Task: estimate the anisotropic Eliashberg theory in PBEsol result for GaPdSb (#216).
Answer: superconducting temperature by anisotropic Eliashberg theory 1.1 K

Q: What does anisotropic Eliashberg theory in PBEsol give for Rh2CaP2 (#139)?
A: The superconducting temperature by anisotropic Eliashberg theory is 1.8 K.

As measured, ReNbSi (phase not stated) has a superconducting temperature of 5.1 K.
Q: What does anisotropic Eliashberg theory in PBEsol give for ReNbSi (#189)?
A: The superconducting temperature by anisotropic Eliashberg theory is 7.9 K.

Task: estimate the anisotropic Eliashberg theory in PBEsol result for Pb6InNa (#225).
Answer: superconducting temperature by anisotropic Eliashberg theory 3.1 K

Task: estimate the anisotropic Eliashberg theory in PBEsol result for Ru3Nb2Sc (#164).
Answer: superconducting temperature by anisotropic Eliashberg theory 3.4 K

When Ir2LaGe2 (P4/nmm) is measured, the superconducting temperature is 1.5 K.
Task: estimate the anisotropic Eliashberg theory in PBEsol result for Ir2LaGe2 (#139).
Answer: superconducting temperature by anisotropic Eliashberg theory 0.0 K

Task: estimate the anisotropic Eliashberg theory in PBEsol result for AuPd2H2 (#139).
Answer: superconducting temperature by anisotropic Eliashberg theory 15.6 K

Task: estimate the anisotropic Eliashberg theory in PBEsol result for cubic Laves phase Be2Cu.
Answer: superconducting temperature by anisotropic Eliashberg theory 0.0 K

Task: estimate the anisotropic Eliashberg theory in PBEsol result for B2 AuMg.
Answer: superconducting temperature by anisotropic Eliashberg theory 0.1 K

Task: estimate the anisotropic Eliashberg theory in PBEsol result for RhBaSb2 (#63).
Answer: superconducting temperature by anisotropic Eliashberg theory 0.4 K

Measurements on InTi2C (P63/mmc) find a superconducting temperature of 3.1 K.
Q: What does anisotropic Eliashberg theory in PBEsol give for InTi2C MAX phase?
A: The superconducting temperature by anisotropic Eliashberg theory is 0.0 K.

Task: estimate the anisotropic Eliashberg theory in PBEsol result for LuLa3 (#221).
Answer: superconducting temperature by anisotropic Eliashberg theory 4.9 K

Measurements on RhTe2 (phase not stated) find a superconducting temperature of 1.5 K.
Task: estimate the anisotropic Eliashberg theory in PBEsol result for RhTe2 (rhodium ditelluride) (#58).
Answer: superconducting temperature by anisotropic Eliashberg theory 3.3 K

Task: estimate the anisotropic Eliashberg theory in PBEsol result for HfAs (#225).
Answer: superconducting temperature by anisotropic Eliashberg theory 5.6 K

Task: estimate the anisotropic Eliashberg theory in PBEsol result for AlGaSr2Si2 (#25).
Answer: superconducting temperature by anisotropic Eliashberg theory 6.2 K

Measurements on RhLaSi2 (Cmcm) find a superconducting temperature of 3.42 K (oC16 (CeNiSi2 type)).
Q: What does anisotropic Eliashberg theory in PBEsol give for RhLaSi2 (#63)?
A: The superconducting temperature by anisotropic Eliashberg theory is 3.3 K.